First-principles data

compound & symmetry & case & theory & remark & formation energy [eV atom⁻¹] & experiment \\
\hline
hexagonal HfAuZn4 & P6/mmm & - & HSE06 & doubtful: it includes the strain energy of another functional's geometry & -0.21 & - \\
rhombohedral MgSc2SiO6 & R-3 & - & HSE06 & doubtful: it includes the strain energy of another functional's geometry & -3.23 & - \\
C5Br8F4N2O & C2/c & - & TM & doubtful: it includes the strain energy of another functional's geometry & 0.01 & - \\
SiGe8C7 & P3m1 & - & HSE06 & doubtful: it includes the strain energy of another functional's geometry & 0.62 & - \\
trigonal AuCu4In3 & P3m1 & - & r2SCAN & - & 0.18 & - \\
trigonal MoIr3Si5 & P3m1 & - & mBEEF & - & -0.44 & - \\
orthorhombic PtSSe & I212121 & - & PBEsol & - & 0.08 & - \\
trigonal Ga4N2PAs & P3m1 & ordered, space group P3m1, 20% unlike pairs & HSE06 & doubtful: it includes the strain energy of another functional's geometry & -0.21 & - \\
H-phase Ti2SC & - & - & PBEsol & - & -1.39 & - \\
orthorhombic W3NiB3 & Cmcm & - & PBE & - & -0.42 & - \\
monoclinic Ca2Ag2Ni7Au & Pm & - & MACE-MPA-0 (machine-learned potential) & - & -0.11 & - \\
AgCu7O4 & C2/m & - & rSCAN & doubtful: it includes the strain energy of another functional's geometry & -0.47 & - \\
Sr2CdAl7 & P-4m2 & - & OFR2 & - & -0.27 & - \\
Hf2V2SiGe & I4mm & - & r2SCAN & - & -0.73 & - \\
BaSnBi2 & Cmcm & - & r2SCAN & - & -0.47 & - \\
Cu2Sb-type MnAlGe & P4/nmm & - & r2SCAN & doubtful: it includes the strain energy of another functional's geometry & -0.18 & - \\
tetragonal Ag2CuIn2 & I4/mmm & - & LDA & doubtful: it includes the strain energy of another functional's geometry & 0.09 & - \\
rhombohedral Pb2CdSnS4 & R3m & - & r2SCAN & - & -0.60 & - \\
triclinic CdS2O7 (cadmium disulfate) & P-1 & - & PBEsol & - & -1.40 & - \\
orthorhombic MgCd3O4 & Cmmm & ordered, space group Imma & PBEsol+D3(BJ) & doubtful: it includes the strain energy of another functional's geometry & -1.58 & - \\
tetragonal Ag2CuNTe4 & P-421m & - & MACE-MPA-0 (machine-learned potential) & doubtful: it relaxed to a cell whose proportions differ from the given one's by over 8% & 0.25 & - \\
monoclinic LuHfTi2N4 & P2/m & - & PET-OMat-S (machine-learned potential) & - & -1.79 & - \\
NiAs-type PtSn & P63/mmc & - & r2SCAN+SOC & - & -0.57 & formation enthalpy -117.2 kJ/mol (298 K, direct calorimetry) \\
orthorhombic Be8HfZr3 & Fmmm & - & r2SCAN-L & doubtful: it includes the strain energy of another functional's geometry & -0.20 & - \\
trigonal Sr2In6Pb & P-3m1 & - & LDA & doubtful: it includes the strain energy of another functional's geometry & -0.34 & - \\
Tl2TiFCl4 & P4/mmm & - & HSE06 & - & -1.81 & - \\
AuSnAs & C2 & - & OFR2 & - & -0.09 & - \\
orthorhombic FeCo10Ni & Pmm2 & - & HSE06 & doubtful: the cell isn't fully relaxed & -0.09 & - \\
hexagonal Pd2BiTe & P-6m2 & - & RPA@r2SCAN & - & -0.36 & - \\
monoclinic RbVP2O8 & C2/m & - & PBEsol & - & -2.33 & - \\
tetragonal MnCr3Te4 & P-42m & - & PBEsol & - & 0.20 & - \\
orthorhombic AsTaO4 & Cmc21 & - & r2SCAN+rVV10 & doubtful: it includes the strain energy of another functional's geometry & -2.30 & - \\